Formula  Space group  System  Functional  Remark  Result  expt.
PbCd2SSe2  Imm2  -  hybrid DFT (HSE06)  -  density 5.531 g/cm³; mean distance to the nearest neighbour 2.667 Å; lattice constant a 4.364 Å; lattice constant b 4.460 Å; lattice constant c 19.19 Å; mean distance from the Pb site to its 4 nearest neighbours 2.893 Å  -
α-Hf  -  -  SevenNet-0 (machine-learned potential)  -  volume 22.5 Å³/atom  volume 22.35 Å³/atom (diffraction)
UCoGa5  P4/mmm  +3% uniaxial strain along [001], other dimensions held  WC  -  computed band gap 0.00 eV  unstrained UCoGa5 (P4/mmm): band gap 0 eV (a metal, no gap)
V4CuNi3  Fmm2  +0.75% biaxial strain in the (001) plane  PET-OMAD-S (machine-learned potential)  -  volume 11.7 Å³/atom  -
ordered Ga0.8Al0.2As0.2P0.8  Imm2  -  DFT (PBEsol)  doubtful  electron effective mass 0.32 m_e  -
KTcCl6  R-3m  -  PET-MAD-S 1.6 (machine-learned potential)  -  lowest optical phonon at the zone centre (negative if imaginary) -42.33 cm⁻¹  -
D0a NbPt3  -  -0.5% biaxial strain in the (001) plane  MS-PBEl  -  computed band gap 0.00 eV  -
β-PbO2  P42/mnm  +1% biaxial strain in the (001) plane  DFT (PBEsol)  -  energy relative to the unstrained cell 1.050 meV/atom; mean in-plane stress, positive in tension 1.441 GPa  -